Calculated properties

We ran PBE+D3 on GaAl2N3 (Cm) (Cm order with 39% unlike pairs) and found that its theoretical band gap is 3.17 eV. In the lab, GaAl2N3 (alloy, P63mc) shows a band gap of 4.87 eV (film, optical transmittance and reflectance).
When AlSc2YN4 (C2/m) (-1% (100) biaxial strain) is calculated with PBE, the volume is 11.5 Å3/atom.
When GeSnSeTe (P4/mmm) is calculated with PET-MAD-S 1.6 (machine-learned potential), the lowest zone-center optical phonon frequency (negative if imaginary) is -121.2 cm-1.
We ran RPBE+D3 on trigonal Te and found that its G_VRH is 16.74 GPa, its aggregate Young's modulus Y (VRH) is 40.34 GPa, its c11 is 34.26 GPa, its c12 is 6.68 GPa, its c13 is 19.67 GPa and its c33 is 65.09 GPa. In the lab, Te (P3121) shows a shear modulus of 16 GPa (trigonal), a Young's modulus of 41 GPa, a C11 of 32.7 GPa (trigonal, single crystal, constant electric field), a C12 of 9 GPa (single crystal, 293 K, ultrasonic), a C13 of 24.9 GPa (trigonal, single crystal, constant electric field) and a C33 of 71.7 GPa (single crystal).
When ordered WSe1.25Te0.75 (P3m1) (uniaxial strain ε = -1.5% along [1-100]) is calculated with r2SCAN+rVV10, the directionally averaged hole effective mass (harmonic mean) is 1.019 m0.
We ran PBE on GaInSc2O6 (R3) (ordered R3 structure with 23% unlike-atom pairs) and found that its total energy with respect to the R3 configuration with 54% unlike-atom pairs is -1.318 meV per atom.
We ran LDA+SOC on rocksalt VN (Fm-3m) and found that its D(E) averaged from about 0.2 eV below to about 0.2 eV above EF is 0.838 states/eV per atom.
We ran rVV10 on SnNbS4 (P-6m2) and found that its enthalpy of formation is -0.66 eV per atom.